Simulation summary

DFT-r2SCAN gives tetragonal cesium rubidium copper fluoride CsRbCu₂F₆ (space group I422) a volume of 15.3 Å³/atom.
DFT (LDA) gives rhombohedral C₄F₆ (space group R3̄m) a volume of 11.5 Å³/atom.
r2SCAN+rVV10 predicts that triclinic C₂₈H₂₄N₂O₄Te₄ (space group P1̄) has a volume of 11.3 Å³/atom.
DFT-PBEsol gives Hf4Pt2In5 (space group P2/m) a volume of 20.5 Å³/atom.
DFT-PBEsol gives hexagonal nickel silicide Ni₅Si (space group P6̄2m) a volume of 10.3 Å³/atom.
DFT-r2SCAN gives Pd2CoNiSb8 (space group P-1) (+1.5% biaxial strain in the (001) plane) a volume of 22.1 Å³/atom.
DFT-PBEsol gives tetragonal Sc-Co-Cu compound Sc₄CoCu₃ (space group P4/mmm) a volume of 16.1 Å³/atom.
r2SCAN+D4 gives La3Hg3Sb4 (space group I-43d) a volume of 28.6 Å³/atom.
LAK gives tetragonal cobalt palladium silicide CoPdSi₄ (space group P4/mmm) a volume of 14.3 Å³/atom.
rVV10 predicts that monoclinic C₂H₄N₂O₂ (space group P2₁/c) (under 1.5 GPa) has a volume of 8.3 Å³/atom. As measured, C2H4N2O2 (P21/c) at ambient pressure has a volume of 9.30 Å³/atom (diffraction).
MACE-MPA-0 (machine-learned potential) predicts that monoclinic Ru₅Ge₂Si₃ (space group P2/m) has a volume of 13.1 Å³/atom.
SCAN predicts that rock-salt HfC (space group Fm3̄m) has a volume of 12.3 Å³/atom.
DFT-HSE06 gives cubic CmPt₂ (space group Fd3̄m) (under 6 GPa) a volume of 18.4 Å³/atom.
HISS predicts that tetragonal Fe-Co-Rh compound Fe₅CoRh₂ (space group I4/mmm) ((001) biaxial strain, ε = -2.25%) has a volume of 12.7 Å³/atom.
PET-OMat-S (machine-learned potential) gives PbCdSnTe3 (space group P3m1) (+1.2% biaxial strain in the (0001) plane) a volume of 32.7 Å³/atom.
MACE-MPA-0 (machine-learned potential) gives hexagonal manganese chromium boride Mn₂CrB₆ (space group P6/mmm) a volume of 7.3 Å³/atom.
DFT-PBEsol predicts that monoclinic titanium zirconium molybdenum carbide Ti₂ZrMoC₄ (space group C2/m) has a volume of 10.6 Å³/atom.
DFT-HSE06 predicts that MgMnIrPt (space group F-43m) (remark: not the ground state) has a volume of 14.9 Å³/atom.
DFT-PBEsol predicts that rhombohedral Ir-Co-Ni-Ga compound IrCo₄NiGa₂ (space group R3̄m) has a volume of 11.7 Å³/atom.
MACE-MPA-0 (machine-learned potential) gives tetragonal magnesium cadmium selenide MgCdSe₂ (space group P4/mmm) a volume of 22.5 Å³/atom.
DFT-PBEsol gives KMnCl3 (space group Pm-3m) (-1% biaxial strain in the (111) plane) a volume of 23.6 Å³/atom.
DFT-HSE06 predicts that tetragonal Sr-Ga compound Sr₃Ga (space group P4/mmm) has a volume of 42.4 Å³/atom.
DFT-PBEsol predicts that La6AgAuO12 (space group C2/m) (-3% biaxial strain in the (001) plane) has a volume of 14.7 Å³/atom.
DFT-PBEsol gives tetragonal chromium nitride Cr₄N₃ (space group I4/mmm) (remark: doubtful) a volume of 8.9 Å³/atom.